Calculations on CoIr3Sb4Te4 (R3) (+2.4% biaxial strain in the (0001) plane, other dimensions held) with HSE06 yield a calculated bandgap energy of 1.12 eV. With r2SCAN, we obtain for MgScCuZn intermetallic (F-43m) a formation energy of -0.27 eV/atom. Calculations on Pd2PtSn intermetallic (P4/mmm) (-1.5% biaxial strain in the (001) plane) with r2SCAN yield an average vF of 2.465 10⁵ m/s, a strain energy of 6.116 meV/atom and a ⟨σ∥⟩ (tension positive) of -4.141 GPa. Calculations on TaRhNi2 intermetallic (P4/mmm) with r2SCAN yield a formation energy of -0.44 eV/atom. With PBEsol on HSE06 bands + SOC, we obtain for Ga4P3Sb (I-42m) a 300 K electron mobility averaged over x, y and z of 1919 cm2/V·s, an ab-plane electron mobility μe at T = 300 K of 2041 cm2/V·s, a mobility of electrons parallel to the c axis at T = 300 K of 1674 cm2/V·s, a directionally averaged hole mobility at 300 K of 395.7 cm2/V·s, a hole mobility perpendicular to the c axis at 300 K of 408.6 cm2/V·s and a hole mobility along the c axis at 300 K of 369.9 cm2/V·s. Calculations on Mg2ZnCd2S5 (Imm2) with r2SCAN yield a ⟨ε∞⟩ of 4.706 and a zero-frequency electronic refractive index (directional average) of 2.169. With r2SCAN, we obtain for orthorhombic barium disilicide a lattice constant a of 9.024 Å, a b-axis lattice constant of 6.756 Å, a c-axis lattice parameter of 11.61 Å, a density ρ of 3.633 g cm⁻³, an average nearest-neighbor distance of 2.733 Å and an average bond length from Ba to its 9 closest atoms of 3.500 Å. When BaSi2 (Pnma) is measured, a = 8.92, b = 6.75, c = 11.57 Å (diffraction, on the paper's own axes) and the density is 3.54 g/cm³ (orthorhombic BaSi2 type). With r2SCAN, we obtain for La2W4SiGe3C2 (I4mm) (-0.8% uniaxial strain along [110]) a mean transverse normal strain of 0.172 %. Calculations on Ti2TaSb (P4/mmm) with PBEsol yield an incompressibility of 149 GPa. With HSE06+D3, we obtain for SiCl4 (I-42m) a density ρ of 1.785 g cm⁻³, an average nearest-neighbor distance of 2.016 Å, a lattice constant a of 5.575 Å, a c-axis lattice parameter of 10.17 Å and a mean distance between the silicon site and the 4 closest atoms of 2.016 Å. When SiCl4 (phase not stated) is measured, the density is 1.9 g/cm³ (176 K). Calculations on Ba2YAuO6 (Fm-3m) with PBEsol (remark: without LO-TO splitting) yield an ω_max(Γ) of 730 cm-1. Calculations on the yttrium gallium aluminum nitride YGa6AlN8 (P-42m) with WC yield a mh* (harmonic average over directions) of 2.056 mₑ.